Computed values

C$_{34}$H$_{18}$O$_{20}$Sr$_{5}$(001) slab in P-1, No. 2, 2 H termination above a half layer of H, 2 C and 2 C, from the bulk band edges by r2SCAN+rVV10 -> ionization energy 5.8 eV
sphalerite zinc telluride(110) slab, ZnTe termination above ZnTe, from the bulk band edges by HSE06 -> ionization energy 5.6 eV; vs lab value: ionisation energy 5.75 eV ((110) face)
GdKS$_{2}$(10-14) slab in R-3m, No. 166, S termination above KGd, from the bulk band edges by r2SCAN+rVV10 -> ionization energy 5.1 eV
orthorhombic zinc germanium nitride(110) slab, ZnN termination above Zn, from the bulk band edges by HSE06 -> ionization energy 7.1 eV